Simulation summary

| Compound | Symmetry | System | Theory | Mean atomic volume [Å3/atom] | lab value |
|---|---|---|---|---|---|
| GeO2 | Pna21 | +0.5% uniaxial strain along [100] | DFT (LDA) | 14.5 | unstrained GeO2 (P42/mnm): volume = 9.22 Å³/atom (diffraction) |
| InGaTe5 | Cmc21 | - | r2SCAN+D3(BJ) | 34.1 | - |
| chalcopyrite MgSnAs2 | - | - | vdW-DF2 | 30.5 | - |
| Au3TaSeTe3 | R3m | - | r2SCAN0 | 30.1 | - |
| Lu4PAsBi2 | P2/m | - | hybrid DFT (HSE06) | 25.8 | - |
| PtNi4 | I4/m | -3% uniaxial strain along [110] | DFT (r2SCAN) | 11.5 | - |
| Al2O3 | R3m | +2.4% biaxial strain in the (10-10) plane | hybrid DFT (HSE06) | 9.3 | unstrained Al2O3 (R-3c): volume = 8.53 Å³/atom (diffraction) |
| ZnSe | R3m | -2% biaxial strain in the (0001) plane | PET-OMat-S (machine-learned potential) | 23.0 | unstrained ZnSe (F-43m): volume = 22.55 Å³/atom (diffraction) |
| SrMgO2 | P4/nmm | - | SCAN | 13.6 | - |
| CaZnOS | P63mc | -1.5% uniaxial strain along [11-20] | r2SCAN+D3(BJ) | 16.9 | - |
| ordered Mg0.5Zn0.5S | P3m1 | at 4 GPa | DFT (r2SCAN) | 20.0 | - |
| ZrSiC2 | Cm | - | PET-OMAD-S (machine-learned potential) | 12.2 | - |
| SrPtSn | P4/nmm | - | HISS | 27.1 | SrPtSn (Pnma): volume = 23.97 Å³/atom (diffraction) |
| La8AgAuAl2 | I4/mmm | - | DFT-PBEsol | 28.1 | - |
| KInO2 | P63/mmc | - | SevenNet-l3i5 (machine-learned potential) | 15.1 | - |
| Sc2HfInC | P4/mmm | +0.5% uniaxial strain along [110] | DFT (r2SCAN) | 18.5 | - |